At the rev-vdW-DF2 level, Cs2CuCl4 (space group Pnma) shows an isotropic shear modulus of 4.95 GPa, an isotropic Young's modulus of 13.4 GPa, an isotropic Poisson's ratio of 0.351, an elastic constant C11 of 26.5 GPa, an elastic constant C12 of 6.7 GPa and an elastic constant C13 of 12.0 GPa. According to PBE+U, orthorhombic PbVO2(SeO3)F (space group Pbca, no. 61) has an energy of formation of -1.92 eV/atom. At the RPBE level, orthorhombic PbFeO(BO3) (space group Pnma, no. 62) shows an energy of formation of -1.54 eV/atom. According to rev-vdW-DF2, perovskite KMgF3 (space group Pm-3m) has an elastic constant C33 of 135 GPa, an elastic constant C44 of 46.7 GPa and an elastic constant C66 of 46.7 GPa. Experiment gives it a C44 of 50 GPa (298 K, ultrasonic pulse superposition). At the G₀W₀@r2SCAN level, β-LiGaO2 (at the r2SCAN geometry) shows a calculated least direct gap of 6.20 eV. In the lab, it shows a band gap of 5.2 eV. According to r2SCAN-L, tetragonal Nb5Ga3 (space group I4/mcm, no. 140) has a volume of 16.9 Å³/atom. In experiments on it, the volume is 16.78 Å³/atom (diffraction). At the r²SCAN level, marcasite-type OsP2 (space group Pnnm) shows an energy of formation of -0.60 eV/atom. Experimentally, it has a formation enthalpy of -31.5 kcal/mol, or -0.455 eV/atom (298 K). At the PBE0 level, Er2CdS4 (space group Fd-3m) shows a volume of 24.8 Å³/atom. Experimentally, Er2CdS4 (Fd-3m) has a volume of 24.42 Å³/atom (diffraction).